Simulation summary

Crystal	Space group	Case	Theory	Remark	Volume [Å³ per atom]	experiment
CrIr7	Fm-3m, #225	(111) biaxial strain, ε = +1.5%	r²SCAN	-	14	-
BN3Sr2Zn	P4/mmm, #123	-	GGA-PBEsol	-	15	-
AuF6Rb	R-3, #148	-	PBEsol+D3(BJ)	-	15	-
Gd2O3	P63/mmc	-	BEEF-vdW	-	17	Gd2O3 (Ia-3): volume = 15.80 Å³/atom (293 K, diffraction)
NiPt5Zn4	P4/mmm, #123	-	MACE-MPA-0 (machine-learned potential)	-	14	-
Pt5Zn	P4/mmm	-	GGA-PBEsol	-	15	-
InO7Ru2Y	Imma, #74	-	HISS	not the ground state	11	-
Ti3Nb3Ge2Si	P-62m	-	GGA-PBEsol	-	16	-
GeNi2SiTa2	Pmc21, #26	-	HSE	-	14	-
CuNiRu	Imm2, #44	at a pressure of 10 GPa	PET-MAD-S 1.6 (machine-learned potential)	-	11	-
MnNi6Hg	P-6m2	-	r²SCAN	-	12	-
MgPtGa	P-6m2	-	revTPSS	doubtful: the cell isn't fully relaxed	16	-
Ge5Mg2O8Zn	P4mm, #99	at a pressure of 1.5 GPa	r2SCAN+rVV10	-	13	-
C6H8Cl2N2Pd	P2/c, #13	(010) biaxial strain, ε = +1%	rVV10	-	11	unstrained C6H8Cl2N2Pd (P2/c): volume = 11.60 Å³/atom (296 K, diffraction)
Br6LaNaPb	P3, #143	-	mBEEF	-	30	-
Ag2MgSiO4	I-4	at 6 GPa	PET-MAD-S 1.6 (machine-learned potential)	-	12	-
Cu3Li	Pm-3m	-	SevenNet-0 (machine-learned potential)	-	12	-
AsSbSc2	Imma, #74	-	r²SCAN	-	23	-
LaP2Sc	R-3m, #166	-	r²SCAN	-	23	-
Pb4Sn3Se7	R3m	-	GGA-PBEsol	-	27	-
Sc2O3	R3m	-	MACE-MPA-0+D3(BJ) (machine-learned potential)	-	12	Sc2O3 (Ia-3): volume = 11.89 Å³/atom (296 K, diffraction)
Au2PtSc	P4/mmm, #123	-	SevenNet-0 (machine-learned potential)	-	17	-
GeLi2Se4Zn	Pmn21, #31	-	PET-OMAD-S (machine-learned potential)	-	23	GeLi2Se4Zn (Pc): volume = 23.15 Å³/atom (296 K, diffraction)
zinc blende beryllium sulfide	-	(001) biaxial strain, ε = +1%	vdW-DF3-opt2	-	14	-